{"compound": "Hf2Ge", "space_group": "I4/mcm, tetragonal", "system": "+3% uniaxial deformation along [100]", "method": "r2SCAN meta-GGA", "electron-phonon coupling constant λ": 0.324, "electrons' mean free path at 300 K [nm]": 9.434}
{"compound": "AlNiCu2", "space_group": "Pmm2", "method": "r2SCAN meta-GGA", "electron-phonon coupling constant λ": 0.196, "electrons' mean free path at 300 K [nm]": 16.69}
{"compound": "Ti3Ir2CuGa2Al", "space_group": "Amm2", "method": "GGA-PBEsol", "remark": "doubtful", "electron-phonon coupling constant λ": 0.260, "electrons' mean free path at 300 K [nm]": 5.740}
{"compound": "Nb5Mo3", "space_group": "Pmm2, orthorhombic", "method": "r2SCAN meta-GGA", "electron-phonon coupling constant λ": 0.443, "electrons' mean free path at 300 K [nm]": 8.771}
{"compound": "NbCu5", "space_group": "F-43m, cubic", "system": "constrained to the ZrCu5 lattice", "method": "r2SCAN meta-GGA", "remark": "doubtful", "electron-phonon coupling constant λ": 0.336, "electrons' mean free path at 300 K [nm]": 3.542}
{"compound": "rock-salt niobium carbide", "system": "ε_biax = +1% in the (110) plane", "method": "r2SCAN meta-GGA", "remark": "doubtful", "electron-phonon coupling constant λ": 1.121, "electrons' mean free path at 300 K [nm]": 2.758, "lab value": "unstrained NbC (rock salt, Fm-3m): electron–phonon coupling constant 0.6 (powder, by McMillan's formula, specific heat and Tc with McMillan formula)"}
{"compound": "PtRh3", "space_group": "Pmm2, orthorhombic", "method": "GGA-PBEsol", "electron-phonon coupling constant λ": 0.590, "electrons' mean free path at 300 K [nm]": 3.509}
{"compound": "ordered W0.5Mo0.5Al", "space_group": "Pm, monoclinic", "system": "constrained to the WMoNi2 lattice", "method": "GGA-PBEsol", "electron-phonon coupling constant λ": 0.370, "electrons' mean free path at 300 K [nm]": 8.511}
{"compound": "La2GaSn", "space_group": "Amm2, orthorhombic", "method": "r2SCAN meta-GGA", "electron-phonon coupling constant λ": 0.486, "electrons' mean free path at 300 K [nm]": 2.450}
{"compound": "Lu4CS2", "space_group": "Cmmm, orthorhombic", "method": "r2SCAN meta-GGA", "electron-phonon coupling constant λ": 0.291, "electrons' mean free path at 300 K [nm]": 7.972}
{"compound": "ZrRu3B", "space_group": "Pm-3m, cubic", "system": "constrained to the TaRu3B lattice", "method": "r2SCAN meta-GGA", "electron-phonon coupling constant λ": 0.214, "electrons' mean free path at 300 K [nm]": 18.06}
{"compound": "Lu2NiZn", "space_group": "Fm-3m, cubic", "method": "GGA-PBEsol", "remark": "doubtful: two programs disagree under PBEsol", "electron-phonon coupling constant λ": 0.326}